At the PBE0@PBE level, LaLuAl2O6 in P-3m1 (at 12 GPa) shows a calculated lowest direct band-gap energy E_dir of 6.728 eV. According to PBE0, tetragonal Sn3GeO8 in I-42m (at 15 gigapascals) has a calculated lowest direct band-gap energy E_dir of 4.271 eV. According to PBE0, Sr3GeSe4 in Pm-3m has a calculated lowest direct band-gap energy E_dir of 2.245 eV. According to vdW-DF2, trigonal AlSc2Ga3N6 in P3m1 (under uniaxial strain of -2% in the [0001] direction) has a calculated lowest direct band-gap energy E_dir of 2.050 eV. At the PBE+U level, PbGe3O8 in Cmmm shows a calculated lowest direct band-gap energy E_dir of 0.341 eV. At the HSEsol level, tetragonal CuGaI4 in I-4 shows a calculated lowest direct band-gap energy E_dir of 2.860 eV. At the HSE06@PBE level, cadmium dolomite (MgCdC2O6) (+3.6% shear deformation between [1-100] and [0001]) shows a calculated lowest direct band-gap energy E_dir of 6.059 eV. At the HSEsol level, TiSiO4 in C2 (+4.5% uniaxial strain along [001]) shows a calculated lowest direct band-gap energy E_dir of 5.295 eV. At the HSE06@PBE level, monoclinic In3AlP2As2 in Cm (-2% (001) biaxial strain) shows a calculated lowest direct band-gap energy E_dir of 1.404 eV. According to HSEsol, a 2D form of WMoSe4 (+1.5% in-plane uniaxial strain perpendicular to the shortest lattice vector) has a calculated lowest direct band-gap energy E_dir of 1.922 eV. According to GGA-PBEsol, tetragonal MgZn2O3 in I-4m2 (under biaxial strain of +1% in the (100) plane, other dimensions fixed) has a calculated lowest direct band-gap energy E_dir of 1.310 eV. As measured, MgZn2O3 (alloy, P63mc) has a band gap of 3.99 eV (film, optical transmission). According to GW (G₀W₀@PBE), rutile HfO2 has a calculated lowest direct band-gap energy E_dir of 5.819 eV. Experiment gives HfO2 (monoclinic, P21/c) a smallest direct gap of 5.61 eV (powder, 300 K, diffuse reflectance). According to GGA-PBE, a 2D form of GeBiInTe4 (biaxial strain ε_∥ = +0.5%) has a calculated lowest direct band-gap energy E_dir of 0.717 eV. According to BLYP, tetragonal TiO2 in P4_2/nmc (at 8 gigapascals) has a calculated lowest direct band-gap energy E_dir of 2.434 eV. Measurements on TiO2 (anatase, I41/amd) at ambient pressure find a smallest direct gap of 3.98 eV (experiment quoted from earlier work). At the PW91 level, monoclinic GaAlAs2 in Cm (under uniaxial strain of -0.8% in the [100] direction) shows a calculated lowest direct band-gap energy E_dir of 1.110 eV. According to r²SCAN, orthorhombic NaLi2F3 in Immm (at 3 gigapascals) has a calculated lowest direct band-gap energy E_dir of 8.828 eV. According to LAK, ZrTiS4 in I-4m2 (remark: doubtful: the gap is so narrow that the bands may be crossed or inverted) has a calculated lowest direct band-gap energy E_dir of 0.529 eV. According to HSE03, tetragonal Ba2ZrTiO6 in P4/mmm (at 8 gigapascals) has a calculated lowest direct band-gap energy E_dir of 3.759 eV. At the HSE level, CuBr-IV shows a calculated lowest direct band-gap energy E_dir of 2.441 eV. Experiment gives CuBr (zincblende, F-43m) a band gap of 3.0 eV (direct, approximate). At the HSE06@PBE level, Ge2Si in I-4m2 (-1% biaxial strain in the (001) plane) shows a calculated lowest direct band-gap energy E_dir of 1.116 eV. According to LDA (VWN), a 2D form of BiSbTe3 (biaxial strain ε_∥ = -0.5%) has a calculated lowest direct band-gap energy E_dir of 1.003 eV. According to PBE0@PBE, orthorhombic WO2Br2 in Pmma (under uniaxial strain of +1% in the [100] direction) has a calculated lowest direct band-gap energy E_dir of 2.505 eV. At the r²SCAN level, monoclinic PdP2 in C2/c (+1.5% (001) biaxial strain) (remark: doubtful) shows a calculated lowest direct band-gap energy E_dir of 1.073 eV. According to GW (G₀W₀@LDA), tetragonal rutile SnO2 has a calculated lowest direct band-gap energy E_dir of 2.707 eV. In the lab, it shows a band gap of 3.6 eV (n-type). According to DFT-LDA, tetragonal MgLu2O4 in I4/mmm has a calculated lowest direct band-gap energy E_dir of 3.530 eV. According to HSE06@PBE, GaAlSb2 in P3m1 (+1.5% uniaxial strain along [1-100], other dimensions held) has a calculated lowest direct band-gap energy E_dir of 0.672 eV. At the GW (G₀W₀@PBE) level, wurtzite AlSb in P63mc (+3% shear strain between [11-20] and [0001]) shows a calculated lowest direct band-gap energy E_dir of 1.395 eV. When unstrained AlSb (zincblende, F-43m) is measured, the smallest direct gap is 2.22 eV (298 K, electroreflectance). According to HSE03, layered Li2MnO3 (under uniaxial strain of +1.6% in the [010] direction) has a calculated lowest direct band-gap energy E_dir of 3.952 eV and a largest on-site spin moment of 2.876 μB. As measured, unstrained Li2MnO3 (C2/m) has an optical gap of 2.03 eV (roughly, at an unstated temperature, from the optical absorption edge) and an ordered moment of 2.296 μB (single crystal, for Mn, 10 K, single-crystal neutron diffraction). At the HSEsol level, orthorhombic BaSrZrTiO6 in Pmm2 (+4.5% (001) biaxial strain) shows a calculated lowest direct band-gap energy E_dir of 3.975 eV. According to GW (G₀W₀@LDA), tetragonal ScAlN2 in P4/mmm has a calculated lowest direct band-gap energy E_dir of 1.742 eV. According to HSE06@PBE, monoclinic Al2S3 in Cc has a calculated lowest direct band-gap energy E_dir of 3.917 eV. Experiment gives Al2S3 (α, P61) a band gap of 4.1 eV (300 K). At the PBE0 level, Cs2TiCl6 in Fm-3m (at 3 GPa) shows a calculated lowest direct band-gap energy E_dir of 4.309 eV.